Task: estimate the r²SCAN result for O7 Sr2 Ta2 [#36] (+1% equibiaxial strain in (001)).
Answer: volume 14.3 Å3/atom
In the lab, unstrained O7 Sr2 Ta2 (Cmc21) shows a volume of 13.84 Å³/atom (diffraction).

Task: estimate the r2SCAN+D3(BJ) result for S6 Se2 V1 W3 [#156] (under 2 GPa).
Answer: volume 17.8 Å3/atom

Q: What does PET-MAD-S 1.6 (machine-learned potential) give for BaSrSnS4 [P21/m]?
A: The volume is 28.6 Å3/atom.

Q: What does r²SCAN give for Mg2Pb3Se3S2 [Imm2] (+1.5% uniaxial strain along [100])?
A: The volume is 25.2 Å3/atom.